a (001)-oriented TiGe2O6 surface (C2/c, monoclinic) (7.9 Å film) was studied in PBEsol, where its E_vac − E_CBM equals 6.98 eV.
Within HSE06, a nanosheet of In3Al2GaSe6 (indium aluminum gallium selenide) (remark: doubtful) is found to have an E_vac − E_CBM of 3.97 eV.
a (100)-oriented ordered Ge0.5Si0.5O2 surface (Pmn21, orthorhombic) (4.2 Å film) was studied in PBE, where its E_vac − E_CBM equals 6.88 eV.
A (110)-oriented slab of ZnSnSb2 (zinc tin antimonide) (about 9 Å thick, with As for the outermost Sb) was studied in PBE+D3, where its E_vac − E_CBM equals 4.41 eV.
Within WC, a (110)-oriented slab of BP (about 10 Å thick, with As for the outermost P) is found to have an E_vac − E_CBM of 4.78 eV.
Within LAK, a nanosheet of orthorhombic GeSe (2 layers) is found to have an E_vac − E_CBM of 3.32 eV. Experimentally, GeSe (Pnma) has an electron affinity of 4.27 eV (ionisation energy less the band gap).
Within PBE, a (11-20)-oriented ordered InP0.5Sb0.5 surface (R3m, rhombohedral) (6.6 Å film) is found to have an E_vac − E_CBM of 4.52 eV.
Within PBE, the (100) surface of GeSi3 (C2) (10.1 Å film, hydrogen-capped) is found to have an E_vac − E_CBM of 3.90 eV.
Within PBE, a (11-20)-oriented slab of CsMgCl3 (cesium magnesium chloride) (about 7 Å thick (on the ordered crystal's own axes), with H for the outermost Cl) is found to have an E_vac − E_CBM of 1.18 eV.
Within PBEsol+D3(BJ), a nanosheet of ordered InTe0.25Se0.625S0.125 (Pm, monoclinic) (1 layer) is found to have an E_vac − E_CBM of 4.30 eV.
The (100) surface of Sr2HfZrO6 (I4/m) (11.5 Å film) was studied in PBEsol, where its E_vac − E_CBM equals 2.12 eV.
Within r2SCAN, the (100) surface of CsRb4Ca2As3 (I4/mmm) (10.9 Å film) is found to have an E_vac − E_CBM of 1.74 eV.
Within HSE06@PBE, a (010)-oriented ordered Hf0.5Zr0.5O2 surface (P21/m, monoclinic) (7.1 Å film) is found to have an E_vac − E_CBM of 1.62 eV.
A sheet of Mo2S3Se (C2/m) (2 layers) was studied in HSE06@PBE, where its E_vac − E_CBM equals 4.07 eV.
Within vdW-DF2, a sheet of BAs (P-6m2) (1 layer) is found to have an E_vac − E_CBM of 4.08 eV.
Within HSE06@PBE, a (110)-oriented zinc-blende GaAs surface (F-43m, cubic) (22.4 Å film) is found to have an E_vac − E_CBM of 4.12 eV. Experimentally, it has an electron affinity of 4.07 eV (single crystal, (110) face, photoelectric threshold minus gap).